Computed values

Within PBEsol, orthorhombic CoFe [Amm2] ((100)-plane biaxial strain: -2.4%) is found to have a mean atomic volume of 10.6 Å3/atom. Measurements on unstrained CoFe (Pm-3m) find a volume of 11.66 Å³/atom (diffraction). monoclinic H₂CdGeO₄ [Pm] ((001)-plane biaxial strain: -1%) was studied in mBJ, where its calculated direct gap E_g,dir equals 3.441 eV. trigonal Zr₃STe₅ [P3m1] was studied in r²SCAN+D3(BJ), where its formation energy from the elements equals -1.19 eV/atom. Within GFN1-xTB (tight binding), a sheet of Mo2SeS3 (-2.4% uniaxial strain along a shortest lattice vector) is found to have a calculated band-gap energy of 1.41 eV. rhombohedral MgNiFe₄O₈ [R3m] was studied in PBE, where its unit-cell edge length a equals 5.977 Å, its c-axis length equals 14.54 Å, its ρ equals 4.812 g/cc, its ⟨d_NN⟩ equals 1.954 Å, its minimum first-shell coordination distance d_min of Ni equals 2.042 Å and its largest Ni–ligand distance in the first coordination shell equals 2.095 Å. Within r2SCAN, rhombohedral TiHfCN [R3m] is found to have a formation energy from the elements of -1.57 eV/atom. cubic Li₂AuSn [F4̄3m] (at 3 GPa) was studied in PBEsol+D3(BJ), where its density of states N(E) averaged over approximately E_F ± 0.2 eV equals 0.229 states/eV per atom and its mean carrier speed at the Fermi energy equals 11.17 10⁵ m/s. Within PET-OMat-S (machine-learned potential), orthorhombic W₂Cu₃Co₃ [Amm2] is found to have a bulk elastic modulus of 216 GPa. Within PBEsol, rhombohedral LiHV₂O₆ [R3] (at 1.5 GPa) is found to have a unit-cell edge length a of 4.655 Å, a c-axis length of 13.52 Å, a ρ of 4.042 g/cc, a ⟨d_NN⟩ of 1.639 Å and a mean first-shell distance ⟨R⟩ for the V site of 1.826 Å. hexagonal Co₂Al₅ [P6₃/mmc] ((0001)-plane biaxial strain: -1.5%) was studied in EAM (force field), where its mean atomic volume equals 13.3 Å3/atom. In the lab, unstrained Co2Al5 (P63/mmc) shows a volume of 13.67 Å³/atom (diffraction). cubic barium stannate (relaxed from orthorhombic Amm2) was studied in PBEsol, where its mean atomic volume equals 14.1 Å3/atom. In experiments on it, the volume is 13.87 Å³/atom (diffraction). SnGeO4 [Cmmm] (+1.2% uniaxial strain along [010]) was studied in r2SCAN (remark: without LO-TO splitting), where its highest optical phonon frequency at Γ equals 795 cm⁻¹. Within PBE, orthorhombic FeCoNi₂ [Pmm2] (uniaxially strained by -1% along [001]) is found to have a density of states N(E) averaged over approximately E_F ± 0.2 eV of 1.018 states/eV per atom, a mean carrier speed at the Fermi energy of 2.653 10⁵ m/s, a spin polarisation near the Fermi level of -70.11 %, a largest on-site spin moment of 2.770 Bohr magnetons, an E_strain of 0.857 meV/atom and an applied uniaxial stress (σ > 0 for tension) of -2.374 GPa. A nanosheet of ordered HfS₁.₅Se₀.₅ (uniaxially strained in-plane by +0.75%, normal to a shortest lattice vector) was studied in RPBE, where its E_strain equals 0.438 meV/atom and its uniaxial stress (tension positive) equals 0.531 N/m. A nanosheet of ordered WSe₁.₅Te₀.₅ (ΔL/L_0 = +2.25% along the in-plane direction orthogonal to a shortest lattice vector, other dimensions clamped) was studied in PBE, where its E_strain equals 5.291 meV/atom and its uniaxial stress (tension positive) equals 2.282 N/m. trigonal ordered Cd₀.₇₅Zn₀.₂₅Te [P3m1] was studied in PET-OMAD-S (machine-learned potential), where its lowest optical phonon frequency at Γ (imaginary shown as negative) equals 25.32 cm⁻¹. trigonal SnSi₅ [P3m1] ((0001)-plane biaxial strain: +1%) was studied in GFN1-xTB (tight binding), where its lowest optical phonon frequency at Γ (imaginary shown as negative) equals 52.40 cm⁻¹. Within r2SCAN, tetragonal TiMoRu₃Co₃ [P4mm] (at 2 GPa) is found to have a ΔV/V of -0.726 %. Within LDA, orthorhombic YGaAl₂N₄ [Pmm2] (remark: doubtful: it includes the strain energy of another functional's geometry) is found to have a formation energy from the elements of -1.24 eV/atom. Within PBE, Na3RbF4 [Pm-3m] is found to have a mean atomic volume of 16.7 Å3/atom. NbZrVN3 [Fmm2] was studied in r2SCAN (remark: doubtful: it includes the strain energy of another functional's geometry), where its formation energy from the elements equals -1.43 eV/atom. tetragonal Ga₄NPAs₂ [I4̄] was studied in BLYP, where its mean atomic volume equals 20.8 Å3/atom. Within PW91, tetragonal Mn₂CoPd [P4/mmm] (remark: doubtful) is found to have a magnetic moment of 2.28 μ_B/atom. Within PBE+D3(BJ), trigonal ordered In₀.₇₅Ga₀.₂₅Se [P3m1] (biaxially strained by +2% in the (101̄0) plane, cell otherwise fixed) (remark: doubtful: the gap is so narrow that the bands may be inverted) is found to have a hole effective mass m_h* harmonically averaged over directions of 0.115 m₀.